LaRu2Ga3 intermetallic (P6/mmm)
functional: PET-MAD-S 1.6 (machine-learned potential)
average volume per atom: 18 Å^3/atom

SrRuIrSe6 (P312)
functional: HSE06
average volume per atom: 23 Å^3/atom

Mn2Ga2Ge (manganese gallium germanide) (P-3m1)
functional: HSE06
remark: doubtful
average volume per atom: 18 Å^3/atom

Ba2Mg3Si (barium magnesium silicide) (R-3m)
functional: LDA
average volume per atom: 27 Å^3/atom

AgAuSn8 intermetallic (C222), ε_biax = +1% in the (100) plane
functional: HSE06
average volume per atom: 26 Å^3/atom

HfRh2Zn intermetallic (Pmmm)
functional: r2SCAN+SOC
average volume per atom: 15 Å^3/atom

GaAlTeS (P3m1), ε_biax = -2.4% in the (0001) plane
functional: rev-vdW-DF2
average volume per atom: 26 Å^3/atom

CaCd2Sb2 (calcium cadmium antimonide) (P-3m1)
functional: PBEsol
average volume per atom: 28 Å^3/atom
measured: volume = 28.44 Å³/atom (diffraction)

Sb2Se2Te (R3m), -2% uniaxial strain parallel to [0001]
functional: LDA
average volume per atom: 27 Å^3/atom
measured: unstrained Sb2Se2Te (R3m): volume = 28.79 Å³/atom (diffraction)

dinickel boride (Ni2B) (I4/mcm)
functional: PBEsol
average volume per atom: 8 Å^3/atom
measured: volume = 8.82 Å³/atom (diffraction)

CaGaN (P4/nmm)
functional: r2SCAN
average volume per atom: 16 Å^3/atom
measured: volume = 16.05 Å³/atom (diffraction)

HfTiMoNi intermetallic (P4mm)
functional: r2SCAN+SOC
average volume per atom: 16 Å^3/atom